| Compound | Symmetry | Case | Method | Remark | Result | expt. |
|---|---|---|---|---|---|---|
| tungsten molybdenum nitride WMo₂N₃ | C2/m, monoclinic | C2/m order with 50% unlike pairs | PET-MAD-S 1.6 (machine-learned potential) | - | enthalpy of formation -0.45 eV atom⁻¹ | - |
| yttrium chloride YCl₃ | P6₃/m, hexagonal | -2.4% uniaxial strain along [0001], other dimensions held | PBEsol | - | computed smallest valence-to-conduction band gap at the same k-point 3.861 eV | - |
| Li2BiNbO6 | R3 | - | HSE06 | - | computed bandgap energy 2.65 eV | - |
| aluminum tantalum oxide AlTaO₄ | Cmmm, orthorhombic | at 3 GPa | PBEsol | - | atomic volume 10.2 A^3/atom | AlTaO4 (C2/m) at ambient pressure: volume = 11.73 Å³/atom (diffraction) |
| cobalt telluride CoTe | P6₃/mmc, hexagonal | -1.5% biaxial strain in the (0001) plane | r²SCAN+SOC | - | density of states at the Fermi energy 0.615 states/eV per atom; strain-induced change in total energy 5.304 meV atom⁻¹; direction-averaged in-plane stress σip (positive for tension) -3.364 GPa | - |
| NbMoN2Br2 | P-6m2 | - | PBE+D3(BJ) | - | atomic volume 15.5 A^3/atom | - |
| In₂TeS | Fmmm, orthorhombic | -1% biaxial strain in the (001) plane | r2SCAN | - | lattice parameter along the a axis 6.915 Å; cell length b 11.63 Å; cell parameter along the c axis 11.86 Å; D_calc 5.424 g/cm3; avg. NN distance rNN 2.818 Å; shortest Te–neighbor distance in the first coordination shell 2.806 Å | - |
| copper zinc tin sulfide Cu₂ZnSnS₄ | I4̄, tetragonal | +0.8% biaxial strain in the (001) plane | PBEsol | - | lattice parameter along the a axis 5.426 Å; cell parameter along the c axis 10.66 Å; D_calc 4.652 g/cm3; avg. NN distance rNN 2.311 Å; shortest Cu–neighbor distance in the first coordination shell 2.285 Å; longest Cu bond length in the first coordination shell 2.287 Å | unstrained Cu2ZnSnS4 (I-4): a = 5.425, c = 10.867 Å (powder X-ray diffraction); unstrained Cu2ZnSnS4 (tetragonal, I-4): density = 4.49 g/cm³ |
| Ni2GaBi | Pmc21 | -1.2% uniaxial strain along [001] | PBEsol | - | density of states within about 0.2 eV of the Fermi energy 0.342 states/eV per atom; strain-induced change in total energy 0.464 meV atom⁻¹; longitudinal stress in uniaxial tension (+) or compression (−) -0.703 GPa | - |
| zinc tantalum oxide ZnTa₂O₆ | C2/m, monoclinic | at 20 GPa | PBEsol | - | lattice parameter along the a axis 9.418 Å; cell length b 3.646 Å; cell parameter along the c axis 6.108 Å; D_calc 9.077 g/cm3; avg. NN distance rNN 1.852 Å; shortest Zn–neighbor distance in the first coordination shell 1.840 Å | - |
| gallium aluminum phosphide Ga₂AlP₃ | P3m1, trigonal | +1% biaxial strain in the (11-20) plane | PBE | - | strain-induced change in total energy 2.095 meV atom⁻¹; direction-averaged in-plane stress σip (positive for tension) 1.694 GPa | - |
| lutetium indium tantalum oxide LuInTa₂O₈ | P2, monoclinic | +3% biaxial strain in the (001) plane, other dimensions held | rSCAN | - | conduction-band effective mass 1.95 m_e | - |
| cadmium telluride CdTe | - | at 1 GPa | PBEsol | - | lattice parameter along the a axis 6.444 Å; D_calc 5.957 g/cm3; avg. NN distance rNN 2.790 Å; shortest Te–neighbor distance in the first coordination shell 2.790 Å; longest Te bond length in the first coordination shell 2.790 Å; relative volume change -2.233 % | CdTe (F-43m) at ambient pressure: density = 5.849 g/cm³; CdTe (zincblende, F-43m) at ambient pressure: a = 6.482 Å (298 K) |
| TaW₆ intermetallic | I4/mmm, tetragonal | +1.5% biaxial strain in the (001) plane, other dimensions held | WC | - | computed bandgap energy 0.00 eV | - |
| Cd₄SSeTe₂ | Pm, monoclinic | at 0.5 GPa | HSE06@PBE | - | computed bandgap energy 1.03 eV | - |
| calcium zinc oxide Ca₅ZnO₆ | P2/m, monoclinic | - | HSE06@PBE | - | computed smallest valence-to-conduction band gap at the same k-point 4.970 eV | - |
| Ge5Si7 | Pmm2 | - | HSE03 | - | computed smallest valence-to-conduction band gap at the same k-point 0.918 eV | - |
| W3NbS4Te4 | Pm | - | MACE-MPA-0 (machine-learned potential) | doubtful: it includes the strain energy of another functional's geometry | enthalpy of formation -0.44 eV atom⁻¹ | - |
| MgGePSb | R3m, rhombohedral | - | PBE+D3(BJ) | doubtful | average electron speed at the Fermi level 3.296 10⁵ m/s | - |
| hafnium vanadium sulfide HfVS₄ | P6̄m2, hexagonal | - | LDA | - | magnetic moment per atom 0.10 Bohr magnetons per atom | - |
| ZrGeSi₂Se₈ | I4̄, tetragonal | - | MACE-MPA-0 (machine-learned potential) | - | c11 60.28 GPa; c12 62.56 GPa; c13 38.36 GPa; c33 44.91 GPa; c44 -13.66 GPa | - |
| Cs₂CuAsBr₆ | P4/mmm, tetragonal | - | revTPSS | doubtful | density of states within about 0.2 eV of the Fermi energy 0.169 states/eV per atom | - |
| TaTiGeSi₃ | C2, monoclinic | - | PBE | - | average distance from the Ta site to its 10 nearest neighbors 2.732 Å | - |
| YTaBr₂Cl₆ | P1, triclinic | +0.5% uniaxial strain along [001] | PBE | doubtful | hole eff. mass (directional harmonic avg.) 2.407 m_e | - |